compound; space group; system; functional; V/N [Å3/atom]; expt.
GeZrSi₂O₈; Amm2, #38; at 1.5 GPa; PBEsol; 9.8; -
SnMoS4; P-6m2; -; PBE+D3(BJ); 19.4; -
CoPtB₂; I4̄m2, #119; -; PBE; 9.4; -
Pd2BiSn; P-6m2; -; LAK; 23.2; -
W₃NbS₂Se₆; Cm, #8; biaxial ε_∥ = +0.8%, (001) plane; GFN1-xTB (tight binding); 18.2; -
HfCaH₆; C2/m, #12; -; LDA; 7.4; -
hexagonal Ni2In; P63/mmc; -; PBEsol; 13.5; volume = 13.56 Å³/atom (diffraction)
Cu₆Pt; R3̄m, #166; biaxial ε_∥ = -2%, (0001) plane; PBEsol; 11.8; -
Ni₂FeMn; P4/mmm, #123; biaxial ε_∥ = -3%, (001) plane; RPBE; 11.5; -
NiMnPO₅; C2/c, #15; -; PBE+U; 11.2; -
ZrCu; Pm3̄m, #221; biaxial ε_∥ = -1%, (111) plane; PET-OMat-S (machine-learned potential); 17.2; -
HfTi6C2N5; R3m; -1.2% biaxial strain in the (0001) plane; MACE-MPA-0 (machine-learned potential); 9.9; -
MgSr₂B₂O₆; C2/m, #12; biaxial ε_∥ = +1.5%, (010) plane; PBE; 12.0; unstrained MgSr2B2O6 (C2/m): volume = 11.35 Å³/atom (113 K, diffraction)
alpha-PbO2-type titania; -; -; GFN1-xTB (tight binding); 9.2; TiO2 (P42/mnm): volume = 10.38 Å³/atom (diffraction)
ordered Ge₀.₇₅Sn₀.₂₅; P4̄m2, #115; -; PBEsol; 25.7; -
ZnSe; Fm-3m; -; SevenNet-l3i5 (machine-learned potential); 19.4; ZnSe (F-43m): volume = 22.76 Å³/atom (diffraction)
CuNi₂Co; C2/m, #12; biaxial ε_∥ = -1%, (001) plane; PBEsol; 10.5; -
hafnium orthosilicate; F4̄3m, #216; biaxial ε_∥ = -1%, (111) plane; CHGNet 0.3.0 (machine-learned potential); 23.1; unstrained HfSiO4 (I41/amd): volume = 10.73 Å³/atom (diffraction)
AlYN₂; P4/mmm, #123; -; PET-MAD-S 1.6 (machine-learned potential); 12.1; -
body-centered tetragonal zinc(II) oxide; -; -; vdW-DF; 13.4; ZnO (P63mc): volume = 11.80 Å³/atom (diffraction)
zinc-blende aluminum arsenide; -; biaxial ε_∥ = +1%, (111) plane; PET-MAD-S 1.6 (machine-learned potential); 23.3; unstrained AlAs (F-43m): volume = 22.67 Å³/atom (diffraction)
BiSbSeTe2; C2/m; C2/m order with 67% unlike pairs; LDA; 30.1; -
Al₂Pt₄CoMn; R3̄m, #166; at 5 GPa; PET-OMat-S (machine-learned potential); 14.1; -
Al₂LaBaGe₂; Pmm2, #25; -; PBEsol; 25.1; -